Computed values

- MgPtPdAl [F-43m]: SevenNet-l3i5 (machine-learned potential) average volume per atom 15 A^3/atom
- InAlSe$_2$ [C2/c]: r2SCAN average volume per atom 27 A^3/atom
- Ti$_5$Co [P4/mmm]: AM05 average volume per atom 15 A^3/atom
- NaRh3B [P6/mmm]: r2SCAN+SOC average volume per atom 14 A^3/atom
- GaAlP$_2$ [R3m], +0.75% biaxial strain in the (0001) plane: PBEsol average volume per atom 21 A^3/atom
- tricesium hexafluoroscandate (Cs$_3$ScF$_6$) [I4/m]: PET-MAD-S 1.6 (machine-learned potential) average volume per atom 22 A^3/atom
- Pb$_4$SnS$_3$Se$_2$ [Imm2], -3% biaxial strain in the (100) plane: HSE12s+SOC average volume per atom 26 A^3/atom
- B$_2$NP [P-4m2]: r2SCAN average volume per atom 9 A^3/atom
- CrB-type scandium monosilicide, at 5 GPa: r2SCAN average volume per atom 17 A^3/atom
- Ti$_6$O [P-31m], +1% uniaxial strain along [11-20]: HSE06 average volume per atom 15 A^3/atom; vs observed: unstrained Ti6O (P-31m): volume 15.43 Å³/atom (diffraction)
- Ta2PtAl3 [P63/mmc]: mBEEF average volume per atom 15 A^3/atom
- TiGeSi [Cmmm]: r2SCAN+SOC average volume per atom 15 A^3/atom
- Rb$_2$MnI$_4$ [I4/mmm], -2.25% biaxial strain in the (001) plane: r2SCAN average volume per atom 42 A^3/atom
- LaAsTe [P4/nmm]: AM05 average volume per atom 27 A^3/atom; vs observed: LaAsTe (Pnma): volume 28.05 Å³/atom (153 K, diffraction)
- orthorhombic caesium lead bromide, +1.6% uniaxial strain along [010]: PET-MAD-S 1.6 (machine-learned potential) average volume per atom 39 A^3/atom; vs observed: unstrained CsPbBr3 (Pnma): volume 39.66 Å³/atom (293 K, diffraction)
- NbRu$_2$Zn [Fm-3m], at 10 GPa: HISS average volume per atom 14 A^3/atom
- tin monotelluride (SnTe) [Pnma], at 2 GPa: r2SCAN+rVV10 average volume per atom 30 A^3/atom; vs observed: SnTe (Fm-3m) at ambient pressure: volume 31.11 Å³/atom (diffraction)
- BaSr [Pm-3m]: r2SCAN average volume per atom 61 A^3/atom
- Ta$_2$Au [P4/nmm]: EAM (force field) (remark: doubtful: it relaxed to a cell whose proportions differ from the given one's by over 8%) average volume per atom 18 A^3/atom
- BeZnSe$_2$ [Pna2$_1$], at 3 GPa: r2SCAN average volume per atom 19 A^3/atom
- DyCu3Ga2 [No. 191]: PBEsol average volume per atom 15 A^3/atom
- W2Ru2GeSi7 [P4mm]: MACE-MPA-0 (machine-learned potential) average volume per atom 13 A^3/atom
- TiTaC [I4$_1$md]: r2SCAN average volume per atom 13 A^3/atom
- RuRhAu$_2$ [I-4m2]: PBEsol average volume per atom 15 A^3/atom